Simulation summary

hcp elemental silver, +0.75% biaxial strain parallel to (0001) | SCC-DFTB (tight binding) | softest optical mode frequency at q = 0 (negative if unstable) 40.30 cm^-1
ZnCdO₂ [P3m1] | MACE-MPA-0 (machine-learned potential) | bulk modulus B0 106 GPa
copper indium oxide [P3m1] | LDA | formation energy per atom -1.1 eV/atom
MoSnTe₄ [P6̄m2] | LDA | mean density of states in a window of roughly ±0.2 eV centred on EF 0.381 states/eV per atom
SiGe [R-3m], -1% biaxial strain in the (0001) plane | GFN1-xTB (tight binding) (remark: doubtful: the gap is so narrow that the bands may be crossed or inverted) | calculated direct gap Eg,dir 0.129 eV
Sn₃TiS₄Se₄ [Cm] | HSE06 | calculated energy gap 0.8 eV
rock-salt CaS [Fm-3m] | PBEsol | volume 22 Å³/atom [measured: volume = 23.03 Å³/atom (diffraction)]
dimercury dichloride [I4/mmm], under biaxial strain of +2% in the (100) plane, other dimensions fixed | HSE06@PBE | calculated energy gap 3.4 eV [measured: unstrained HgCl (I4/mmm): band gap = 3.5 eV]
Ti2GaAl [Cmmm], -1.5% biaxial strain in the (100) plane | PBEsol | volume 15 Å³/atom
V₂WHfO₈ [Cmmm], collinear AFM, moments changing sign from one (010) plane to the next | PBE | total magnetic moment per atom 0.0 μB per atom
BSbO₄ [I4₁/amd] | PBE | hole effective mass (harmonic mean over directions) 1.753 m0
MnRbAs₃O₉ [P6̄c2] | PBE+U | formation energy per atom -1.8 eV/atom
SnMg₂SiN₄ [I4̄] | SCAN | calculated energy gap 2.6 eV
sinoite (disilicon dinitride oxide), uniaxial strain ε = +1% along [100] | BLYP+D3 | calculated direct gap Eg,dir 5.000 eV
Co₁₂FeMn₃ [P4/mmm] | PET-OMat-S (machine-learned potential) | softest optical mode frequency at q = 0 (negative if unstable) 110.3 cm^-1
Cu₃TeS₃Cl [R3m] | r²SCAN | electron effective mass m* 0.65 m0